DFT results

We ran GLLB-SC on ScCu₂InO₄ (P3̄m1, No. 164) and found that its electron effective mass is 0.52 m_e.
We ran r2SCAN meta-GGA on ZrGeTe₄ (Cmc2₁, No. 36) and found that its lattice constant a is 4.029 Å, its lattice constant b is 16.76 Å, its lattice constant c is 11.15 Å, its density is 5.946 g/cm³ and its mean distance to the nearest neighbour is 2.741 Å. Experimentally, ZrGeTe4 (Cmc21) has a = 3.986, b = 15.95, c = 11.021 Å (orthorhombic layered, single crystal XRD, on the paper's own axes).
We ran PET-MAD-S 1.6 (machine-learned potential) on AgGa₂ (I4/mmm, No. 139) and found that its formation energy is 0.07 eV/atom.
When ScIn₂GaO₆ (R3, No. 146) (-1.6% axial strain in the [112̄0] direction) is calculated with DFT-LDA, the lattice constant a is 5.295 Å, the lattice constant c is 14.15 Å, the density is 6.457 g/cm³, the mean distance to the nearest neighbour is 2.007 Å, the shortest distance from In to its first shell of neighbours is 2.082 Å and the longest distance from In to its first shell of neighbours is 2.274 Å.
We ran SevenNet-l3i5 (machine-learned potential) on R-Nb₂O₅ (+1.5% axial strain in the [010] direction) and found that its volume is 14.8 Å³/atom. Experimentally, unstrained Nb2O5 (C2/m) has a volume of 14.64 Å³/atom (diffraction).
We ran DFT (PBE) on a free-standing 2D crystal of FeSe (remark: doubtful) and found that its lowest optical phonon at the zone centre (negative if imaginary) is 142.0 cm⁻¹.
When cubic perovskite SrHfO₃ is calculated with vdW-DF, the lowest optical phonon at the zone centre (negative if imaginary) is 38.78 cm⁻¹.
When SiO2 (P6222) is calculated with SevenNet-0 (machine-learned potential), the elastic Debye temperature is 522.8 K. Measurements on SiO2 (α-quartz, P3121) find a Debye temperature of 570 K (298 K, from elastic constants).